Simulation summary

- AuRh2Ge (Fm-3m): DFT (PBEsol) average volume per atom 14.8 A^3/atom
- CrNb2Ti2N5 (R3m): DFT (PBEsol) average volume per atom 9.6 A^3/atom
- In2Au2AgNi (P3m1): r2SCAN meta-GGA average volume per atom 17.8 A^3/atom
- Ni5Ir2Fe3 (P3m1): MACE-MPA-0 (machine-learned potential) average volume per atom 12.3 A^3/atom
- Ti3Sr2BaO9 (P4/mmm), +3% biaxial strain in the (100) plane: LDA+U average volume per atom 12.5 A^3/atom
- IrBa3O6 (C2/m), +2.4% biaxial strain in the (010) plane: HSE06 hybrid DFT average volume per atom 17.2 A^3/atom
- C10H8P3O6V (C2): rVV10 average volume per atom 11.8 A^3/atom
- YTeF (P6_3/mmc): r2SCAN meta-GGA average volume per atom 24.5 A^3/atom
- AlFeNaH6 (P312), -0.75% biaxial strain in the (0001) plane: HSE06 hybrid DFT average volume per atom 8.9 A^3/atom
- InGa4P4Sb (Imm2), +1% biaxial strain in the (001) plane: GFN1-xTB (tight binding) average volume per atom 24.2 A^3/atom
- CdPb3Se4 (Amm2), at 4 GPa: rev-vdW-DF2 average volume per atom 25.3 A^3/atom
- C16H6F4N2O2 (P21/c), at 2 GPa: r²SCAN+D3(BJ) average volume per atom 9.1 A^3/atom; vs experimental value: C16H6F4N2O2 (P21/c) at ambient pressure: volume = 10.29 Å³/atom (100 K, diffraction)
- Cu2GaScO4 (P-3m1): SevenNet-l3i5 (machine-learned potential) average volume per atom 12.2 A^3/atom
- OF2 (Pnma): rev-vdW-DF2 average volume per atom 13.9 A^3/atom
- In2Sr4C (I4_1/amd): r2SCAN meta-GGA average volume per atom 32.1 A^3/atom
- MoMg3O6 (C2/m): HSE06 hybrid DFT average volume per atom 10.6 A^3/atom